## TaAg [P4/nmm, tetragonal], (0 0 1)-oriented surface, thickness t = 18.1 Å
PBEsol results
density of states within about 0.2 eV of the Fermi level: 1.060 states/eV per atom

## BaSrNiAsO₆ [F4̄3m, cubic]
LDA results
remark: doubtful
density of states within about 0.4 eV of the Fermi level: 0.489 states/eV per atom

## HfTa₃Se₃O₅ [Pmm2, orthorhombic]
r2SCAN results
remark: doubtful: it includes the strain energy of another functional's geometry
formation energy: -2.09 eV/atom

## BaSi [Cmcm], (100) surface, 7.6 Å film
SevenNet-0 (machine-learned potential) results
surface energy: 0.49 J/m2

## wurtzite cadmium sulfide, (112̄0)-oriented surface, thickness t = 6.3 Å
LDA results
ionization energy: 6.29 eV
observed: CdS (P63mc): ionisation energy 7.26 eV (photoemission)

## double perovskite MgLa₂TiO₆, (0 1 0)-oriented surface, thickness t = 5.6 Å
revPBE results
remark: doubtful: it includes the strain energy of another functional's geometry
surface energy: 0.92 J/m2

## Pt₃PdSi₄ [Pmc2₁, orthorhombic]
MACE-MPA-0 (machine-learned potential) results
shear modulus (Hill average): 65.63 GPa
Young's modulus (Hill average): 175.4 GPa
highest zone-centre vibration of the computed cell: 362.9 cm⁻¹
Poisson's ratio (Hill average): 0.336
longitudinal speed of sound in a polycrystal: 4.902 km/s
transverse speed of sound in a polycrystal: 2.436 km/s

## Zr₂Ti₂NbN₅ [C2/m, monoclinic]
PET-MAD-S 1.6 (machine-learned potential) results
lowest optical phonon at the zone centre (negative if imaginary): 39.50 cm⁻¹

## Sc₃AlN₄ [C2/m, monoclinic], (0 1 0)-oriented surface, thickness t = 6.2 Å
PBEsol results
remark: doubtful: the cells may differ in a second way, such as a distortion that only some of them made, so their differences needn't come from the stated change
surface energy: 2.63 J/m2

## SrZrO3 [Pnma]
r2SCAN results
formation energy: -3.64 eV/atom
observed: formation enthalpy -1767.3 kJ/mol (298 K)

## dicobalt carbide [Pnnm, orthorhombic], (1 0 0)-oriented surface, thickness t = 8.6 Å
r2SCAN results
remark: doubtful
work function: 4.41 eV

## Co₂PdNi [R3̄m, rhombohedral]
PBEsol results
density of states within about 0.2 eV of the Fermi level: 1.192 states/eV per atom
spin polarisation near the Fermi level: -63.93 %
largest spin moment on one atom: 1.748 μB

## C54 titanium digermanide [Fddd, orthorhombic], (0 0 1)-oriented surface, thickness t = 11.0 Å
PBEsol results
remark: doubtful: it includes the strain energy of another functional's geometry
surface energy: 1.78 J/m2

## tetragonal zirconia, (1 0 0)-oriented surface, thickness t = 5.4 Å
PBE0@PBE results
calculated band gap: 5.28 eV
observed: bulk ZrO2 (tetragonal, P42/nmc): band gap 5.8 eV

## CdHgSSe [P3m1, trigonal]
r2SCAN results
formation energy: -0.47 eV/atom

## AuAl [P21/m], (010) surface, 7.0 Å film
PET-OMAD-S (machine-learned potential) results
surface energy: 1.23 J/m2

## PtSeTe [P3m1], (11-20) surface, 5.9 Å film
PBEsol results
mean distance to the nearest neighbour: 2.511 Å
distance between the film's outermost nuclei: 3.781 Å
shortest distance between two atoms: 2.420 Å

## alpha-NaFeO2-type SrHfN₂ [R3̄m, rhombohedral], (112̄0)-oriented surface, thickness t = 9.9 Å
LDA results
calculated smallest direct gap: 0.699 eV

## potassium hexafluorogermanate [P3̄, trigonal], neutral missing F atom, supercell size: 27 atoms
r2SCAN results
net spin moment of the cell: 1 μB
largest spin moment on one atom: 0.344 μB

## Zn₂SSe [R3m, rhombohedral], (112̄0)-oriented surface, thickness t = 5.9 Å
MACE-MPA-0 (machine-learned potential) results
surface energy: 0.38 J/m2

## C15 CaAl₂ [Fd3̄m, cubic], Zn substitutional on Al, 1 in every 16 substituted
MACE-MPA-0 (machine-learned potential) results
substitution energy: 0.05 eV

## chalcopyrite copper aluminum disulfide
PET-MAD-S 1.6+D3(BJ) (machine-learned potential) results
volume: 18.1 Å³/atom
observed: volume 18.57 Å³/atom (diffraction)

## tantalum hemicarbide, (101̄0)-cut slab, roughly 8 Å in thickness, outermost Ta sites occupied by W
LDA results
calculated band gap: 0.00 eV

## hexagonal cadmium telluride, neutral interstitial O, 36-site supercell, μ_Te at the Te-rich limit
PBEsol results
formation energy: -0.22 eV